DFT results

Within r2SCAN, MgPd6Al8 (R-3) is found to have an ε_2 at 0.5 eV excluding the intraband (Drude) term of 41, an ε_2 at 0.75 eV excluding the intraband (Drude) term of 24, an ε_2 at 1 eV excluding the intraband (Drude) term of 16, an ε_2 at 1.25 eV excluding the intraband (Drude) term of 13, an ε_2 at 1.5 eV excluding the intraband (Drude) term of 12 and an ε_2 at 2 eV excluding the intraband (Drude) term of 13. Within r2SCAN, orthorhombic Tb₂OsB₆ (No. 55) is found to have an ε_2 at 0.5 eV excluding the intraband (Drude) term of 15, an ε_2 at 0.75 eV excluding the intraband (Drude) term of 11, an ε_2 at 1 eV excluding the intraband (Drude) term of 11, an ε_2 at 1.25 eV excluding the intraband (Drude) term of 11, an ε_2 at 1.5 eV excluding the intraband (Drude) term of 14 and an ε_2 at 2 eV excluding the intraband (Drude) term of 14. monoclinic Y₂Pd₂Ga₃ (No. 12) was studied in r2SCAN, where its Y 4d partial density of states at the Fermi level per eV per Y atom equals 0.77, its Pd 4d partial density of states at the Fermi level per eV per Pd atom equals 0.18, its Ga 4s partial density of states at the Fermi level per eV per Ga atom equals 0.041 and its Ga 4p partial density of states at the Fermi level per eV per Ga atom equals 0.37. Within r2SCAN, trigonal Li₂Pd₃Al (No. 164) is found to have a ratio of absorption cross-section to particle volume for a small sphere suspended in water at wavelengths of 400 to 700 nm of 22 μm²/μm³ and a ratio of absorption cross-section to particle volume for a small sphere suspended in water at wavelengths of 700 to 1350 nm of 4.0 μm²/μm³. triclinic CH₈N₁₀ (No. 2) was studied in r2SCAN+rVV10, where its average net Bader charge per C atom equals 1.81 e, its average net Bader charge per H atom equals 0.46 e and its average net Bader charge per N atom equals -0.55 e. hexagonal BaMnO₃ (No. 185) was studied in r2SCAN+U, where its Pugh's ratio B/G equals 2.21, its longitudinal wave velocity equals 4.56 km s⁻¹, its transverse sound velocity equals 2.42 km s⁻¹, its mean sound speed equals 2.71 km s⁻¹, its Debye characteristic temperature equals 336 K and its minimum lattice thermal conductivity equals 0.91 W m-1 K-1. When BaMnO3 (15R hexagonal perovskite, R-3m) is measured, the Debye temperature is 358 K (ceramic, calorimetric, relaxation calorimetry). triclinic C₁₄H₁₇N₃O₃ (No. 2) was studied in r2SCAN+rVV10, where its ΔE_hull equals 279 meV/atom, its cohesive energy per atom equals 4.73 eV atom⁻¹ and its mass per unit volume equals 1.50 g/cm3. tetragonal Ca₅Sn₃F (No. 140) was studied in r2SCAN, where its volume magnetization μ_0M equals 0.030 T and its spin polarisation at the Fermi level equals -23 %.